compound & symmetry & case & functional & remark & work function [eV] & observed \\
\hline
AsNZr2 & - & (110) surface slab, slab thickness ca. 8 Å, Miller indices {100} in the underlying cubic lattice, P substitution at the outermost As positions & rev-vdW-DF2 & - & 3.56 & - \\
Pd4Sc2YZn & R-3m & (11-20) surface, film thickness 4.6 Å & HSE & - & 3.37 & - \\
CaIr2Sn2 & P4/nmm & (110) surface, film thickness 4.4 Å & HSE & doubtful & 3.81 & - \\
La2MgO6Rh & P21/c & (010) surface, film thickness 11.2 Å & SOGGA & - & 4.83 & - \\
Au4NiY5 & P4/mmm & (101) surface, film thickness 6.9 Å & HSE & - & 3.30 & - \\
V2Pd2C & R-3m & (10-11) surface, 9.8 Å film & GGA-PBEsol & - & 4.39 & - \\
hR24-B3W & - & (10-10) surface, film thickness 4.5 Å & r2SCAN+SOC & - & 5.40 & - \\
Ir2RhCo3 & P3m1 & (11-20) surface, 5.3 Å film & HSE & doubtful & 4.66 & - \\
SZr & - & (100) surface slab, ≈9-Å-thick layer & TM & - & 3.30 & - \\
N6ScY5 & C2/m & (010) surface, film thickness 5.1 Å & r²SCAN & doubtful & 2.71 & - \\
AuIrTi & C2/m & (100) surface, film thickness 4.4 Å & HSE & - & 4.65 & - \\
Ni2Ti3Zr2 & C2/m & (110) surface, film thickness 14.3 Å & r2SCAN+rVV10 & - & 3.92 & - \\
Br2Ca3Cu2O4 & I4/mmm & 2D sheet, 1L nanosheet & LDA & doubtful & 6.08 & - \\
Al4LaNb2 & I4/mmm & (100) surface, film thickness 10.5 Å & r²SCAN & - & 4.26 & - \\
Rh6Ta7 & R-3m & (10-11) surface, film thickness 13.3 Å & r²SCAN & - & 4.32 & - \\
Ga4LaTi2 & I4/mmm & (100) surface, film thickness 13.7 Å & mBEEF & - & 4.41 & - \\
Pd6Zn2B & - & (111) film, about 9 Å thick (on the ordered crystal's own axes) & GGA-PBEsol & - & 4.89 & - \\
CGe2Mo2Y2 & - & (100) surface slab, thickness t ≈ 9 Å (ordered-cell indices), W substitution at the outermost Mo sites & r²SCAN & - & 3.60 & - \\
C4MoTi2V & R3m & (11-20) surface, film thickness 7.5 Å & HSE & - & 3.97 & - \\
TiZn & P4/mmm & (101) surface, 9.0 Å film & r2SCAN+rVV10 & - & 4.46 & - \\
Hf4SnGe & P4/mcc & (101) surface, 4.2 Å film & r²SCAN & - & 3.84 & - \\
Ru2V5 & C2/m & (100) surface, film thickness 4.6 Å & BEEF-vdW & - & 4.18 & - \\
AlMg3Sr4 & P4/mmm & (110) surface, film thickness 8.6 Å & HSE & - & 2.83 & - \\
GaS & Pnnm & (010) surface, film thickness 9.3 Å & GGA-PBEsol & - & 4.75 & GaS (P63/mmc): work function = 5.8 eV (ultraviolet photoemission in ultrahigh vacuum) \\
Bi2Pd5Sr & Immm & (001) surface, film thickness 11.5 Å & r²SCAN & - & 4.36 & - \\
MoS4Ta & Pmma & 2D sheet, 3L & HISS+SOC & - & 6.35 & - \\
Au2CuTi & P4/mmm & (110) surface, film thickness 6.3 Å & BEEF-vdW & - & 4.63 & - \\
Ru4Ni & Immm & (110) surface, 8.6 Å film & HSE & - & 5.01 & - \\
YAgSn & P63mc & (10-10) surface, 12.1 Å film & HSE & - & 4.50 & - \\
Pd3Ni & I4/mmm & (100) surface, 5.7 Å film & MS1 & - & 4.80 & - \\
Ga2HfPd & Pnma & (100) surface, film thickness 9.8 Å & GGA-PBEsol & - & 4.38 & - \\
Al5CoPd4 & P4/mmm & (101) surface, film thickness 5.8 Å & HSE & doubtful & 4.25 & - \\